Simulation summary

r2SCAN+U gives Li$_{6}$FeV$_{3}$(PO$_{4}$)$_{6}$ [P1] a mean atomic volume of 11.1 Å3/atom.
r²SCAN gives Sc$_{2}$Mg$_{2}$Ag$_{3}$Zn [P$\bar{4}$m2] a mean atomic volume of 18.6 Å3/atom.
r²SCAN predicts that monoclinic samarium(III) molybdate has a mean atomic volume of 14.0 Å3/atom.
r2SCAN+U predicts that CaNiTi(PO$_{4}$)$_{3}$ [R3c] has a mean atomic volume of 12.6 Å3/atom.
r²SCAN predicts that SrCuGe3 [I4mm] has a mean atomic volume of 19.9 Å3/atom.
r²SCAN gives Sc$_{2}$Co$_{2}$In [Cmmm] a mean atomic volume of 17.6 Å3/atom.
r²SCAN predicts that CaZr(AsO4)2 [C2/m] has a mean atomic volume of 14.2 Å3/atom.
r2SCAN+U+rVV10 gives CsZnMnCl5 [C2/c] a mean atomic volume of 27.8 Å3/atom.
r²SCAN gives Ni$_{7}$Pt$_{5}$ [Pmmm] a mean atomic volume of 12.8 Å3/atom.
r²SCAN gives Ti$_{3}$Ta$_{3}$N [Fd$\bar{3}$m] a mean atomic volume of 15.7 Å3/atom.
Experiment gives PdF2 (P42/mnm) a volume of 13.64 Å³/atom (diffraction). r²SCAN predicts that palladium difluoride [P3$_{1}$21] has a mean atomic volume of 15.2 Å3/atom.
r2SCAN+rVV10 gives Sn6Te3Se2S [C2/m] a mean atomic volume of 28.7 Å3/atom.
r²SCAN gives PdRhSe$_{3}$ [R$\bar{3}$] a mean atomic volume of 19.8 Å3/atom.
r2SCAN+rVV10 predicts that Ac$_{4}$B$_{4}$Br$_{5}$ [C2/m] has a mean atomic volume of 25.7 Å3/atom.
r²SCAN predicts that Y$_{2}$ZrZn$_{3}$ [P$\bar{3}$m1] has a mean atomic volume of 21.1 Å3/atom.
r2SCAN+U predicts that Be₂CsF₈U [R32] has a mean atomic volume of 16.7 Å3/atom.